| compound | symmetry | case | lab value | functional | remark | result |
|---|---|---|---|---|---|---|
| tetragonal LiGdCuTe4 | P4/nmm, #129 | - | - | r2SCAN | - | density 6.48 g/cm³; energy above competing phases 53 meV/atom; cohesive energy 3.49 eV/atom; states at Fermi level 0.23 per eV per atom |
| tetragonal PrCr2Si2C | P4/mmm, #123 | - | - | r2SCAN, from the optical spectrum | - | plasma energy of the free electrons 2.33 eV |
| orthorhombic SrLaO2Br | Cmcm, #63 | - | - | perturbation theory (r2SCAN) | - | electronic permittivity, as AMSET was given it 3.6 |
| antiperovskite Fe3GaC | - | - | - | OFR2 | - | largest atomic moment 1.58 μB; magnetisation 0.00 T; size of the spin polarisation at Fermi level 0.00 %; lead of parallel spins over the best other order -8 meV per magnetic atom |
| monoclinic Na2In3Ge | Cm, #8 | - | - | G0W0 from r2SCAN | - | lifetime of electrons at 2 eV by G0W0 7.5 fs; inelastic mean free path of electrons at 2 eV by G0W0 5.2 nm; inelastic mean free path of electrons at 5 eV by G0W0 1.6 nm; lifetime of holes at 2 eV by G0W0 5.3 fs; inelastic mean free path of holes at 2 eV by G0W0 2.8 nm |
| orthorhombic tetraarsenic trisulfide | Pnma, #62 | - | highest zone-centre phonon 368 cm⁻¹ (Raman) | HSE06+D3 | - | highest vibration at Γ, without the longitudinal shift, in HSE06 393 cm⁻¹; scattering efficiency of the strongest Raman line above 50 cm⁻¹ in HSE06 4575.1 10⁻⁹ per cm and steradian; share of the strongest Raman line in the spectrum's area, in HSE06 26 %; scattering efficiency of all the Raman lines above 50 cm⁻¹, longitudinal ones aside, in HSE06 17645.6 10⁻⁹ per cm and steradian; frequency of the strongest Raman line in HSE06 286 cm⁻¹ |
| tetragonal SrRuO4 | I4_1/a, #88 | - | - | r2SCAN+DMFT at 600 K with no U on the anions | as a metal, which may be false | daylight transmittance of a 10 nm film by DMFT 77.8 %; paramagnet's gap in DMFT's optics 0.0 eV |
| monoclinic PbCu2CdTe3Se | Cm, #8 | - | - | r2SCAN+rVV10 | - | free path beyond which half of the heat is carried at 300 K by the Boltzmann equation in r2SCAN 66.4 nm; share of the heat-carrying phonons' scattering that is by four-phonon collisions in r2SCAN with dispersion forces at 300 K 16.2 % |
| monoclinic Cs5ReO6(110) surface | C2/m, #12 | - | - | r2SCAN+rVV10 | - | surface energy 0.43 J/m² |
| tetragonal CaCu2O4 | I4_1/a, #88 | - | - | r2SCAN | - | computed band gap 0.97 eV |
| MgGa2O4 | P4122 | (110) surface | - | r2SCAN | - | surface energy 1.35 J/m² |
| rhombohedral K4CdP2 | R-3m, #166 | - | - | r2SCAN | - | net magnetic moment 0.00 μB per atom |